PbSiAs2 in No. 160, biaxial ε_∥ = -0.75%, (0001) plane by MACE-MPA-0+D3(BJ) (machine-learned potential) -> volume 27 Å³ per atom
HfVO4 in No. 59, P = 8 GPa by DFT-PBE -> net magnetic moment 0.2 μB per atom
InGa3Sb4 in Pmm2, +3.6% shear strain between [001] and [100] by DFT-PBE -> energy relative to the unstrained cell 3.955 meV/atom, shear stress 1.152 GPa
CuCrO2 in No. 12, biaxial ε_∥ = -0.5%, (001) plane by DFT-PBEsol -> net magnetic moment 0.0 μB per atom
Hg2MgTe3 in No. 156 by AM05 (remark: doubtful: the k-mesh, or the interpolation on it, may be too coarse) -> elastic constant C44 9.47 GPa, Poisson's ratio (Hill average) 0.355, longitudinal speed of sound in a polycrystal 2.920 km/s, transverse speed of sound in a polycrystal 1.384 km/s, elastic Debye temperature 141.1 K
wurtzite InN in P63mc by GFN1-xTB (tight binding) (remark: without LO-TO splitting) -> highest zone-center phonon frequency 432 cm⁻¹ [observed: InN (F-43m): highest zone-centre phonon = 457 cm⁻¹ (film, Raman scattering)]
CaCdSn in No. 189 by r²SCAN+D3(BJ) -> density of states within about 0.2 eV of the Fermi level 0.094 states/eV per atom
ordered Cs0.5Rb0.5H in No. 123 by PET-OMAD-S (machine-learned potential) -> bulk modulus 13 GPa
Hf2Ti3N5 in C2/m by DFT-PBEsol -> volume 10 Å³ per atom
Zr3Cu in No. 221 by DFT-PBE -> density of states within about 0.2 eV of the Fermi level 1.267 states/eV per atom, mean Fermi velocity 2.833 10⁵ m/s
ScBi2FeO6 in No. 146, biaxial ε_∥ = +3%, (0001) plane by DFT-PBE (remark: doubtful) -> mean electron effective mass 3.50 electron masses
SbB3N4 in No. 25 by DFT (LDA) (remark: doubtful: it includes the strain energy of another functional's geometry) -> formation energy -0.2 eV per atom
Au2CuIn in No. 156 by DFT-r2SCAN -> theoretical band gap 0.0 eV
TaSi2CGe2 in No. 44 by DFT-PBEsol -> volume 17 Å³ per atom
WSSe in P3m1 by DFT (LDA) -> elastic constant C13 41.36 GPa, elastic constant C33 49.23 GPa, elastic constant C44 15.73 GPa
CaPbZr2O6 in No. 123 by DFT-r2SCAN -> mean electron effective mass 0.70 electron masses